First-principles data

## Ca<sub>6</sub>BeZn<sub>14</sub>Sb<sub>14</sub> [P3, no. 143], spin-restricted
HSEsol results
enthalpy of formation: -0.45 eV/atom

## La<sub>2</sub>C<sub>2</sub>As [Cmmm, no. 65]
DFT (r2SCAN) results
enthalpy of formation: -0.86 eV/atom

## Li<sub>9</sub>Ba<sub>2</sub>Cu<sub>19</sub> [P-3m1, no. 164]
r2SCAN+rVV10 results
enthalpy of formation: 0.02 eV/atom

## LaYGe2O7 [Imma]
DFT (r2SCAN) results
enthalpy of formation: -2.76 eV/atom

## Ag<sub>2</sub>Nb<sub>3</sub>O<sub>9</sub> [P1, no. 1]
DFT (r2SCAN) results
enthalpy of formation: -2.19 eV/atom

## RhIrPt [P-3m1, no. 164]
DFT (r2SCAN) results
enthalpy of formation: -0.02 eV/atom

## AuMoN<sub>2</sub> [P6<sub>3</sub>/mmc, no. 194]
DFT-PBEsol results
enthalpy of formation: -0.18 eV/atom

## Bi<sub>3</sub>Se<sub>4</sub> [R-3m, no. 166]
r2SCAN+D4 results
enthalpy of formation: -0.34 eV/atom
measured: formation enthalpy = -204.5 kJ/mol (powder, 298 K, EMF of concentration cells)

## plumbous oxide [P4<sub>2</sub>/mcm, no. 132]
r2SCAN+rVV10 results
enthalpy of formation: -1.16 eV/atom
measured: PbO (P4/nmm): formation enthalpy = -219.4 kJ/mol, or -1.137 eV/atom (298 K, Kubaschewski thermochemical tables)

## Ba2Sc8Ir5Cu3 [P4/nmm]
DFT (r2SCAN) results
enthalpy of formation: -0.72 eV/atom

## SrO [P4/mnc]
DFT (r2SCAN) results
enthalpy of formation: -2.87 eV/atom
measured: SrO (Fm-3m): formation enthalpy = -592 kJ/mol (298 K, Kubaschewski thermochemical tables)

## Cd<sub>3</sub>(OH)<sub>2</sub>Cl<sub>4</sub> [P3m1, no. 156]
HSE06+D3 results
enthalpy of formation: -1.21 eV/atom